DFT results

compound	space group	experimental value	method	V/N [Å^3/atom]
LaAgGa2Al	I-4m2, tetragonal	-	GGA-PBEsol	20
YHfIr2	Immm, orthorhombic	-	GGA-PBEsol	18
K2MgZrSeS3	Pm, monoclinic	-	r²SCAN	24
LuCl2Br	C2/m, monoclinic	-	rev-vdW-DF2	30
hcp Sn	P63/mmc	Sn (I41/amd): volume = 27.05 Å³/atom (diffraction)	PET-MAD-S 1.6 (machine-learned potential)	27
Y4IrAg3	P4/mmm, tetragonal	-	r2SCAN+rVV10	22
LiPtPd2	Cmmm, orthorhombic	-	GGA-PBEsol	14
Ba8Zn3HgAs2P6	P1	-	GGA-PBEsol	30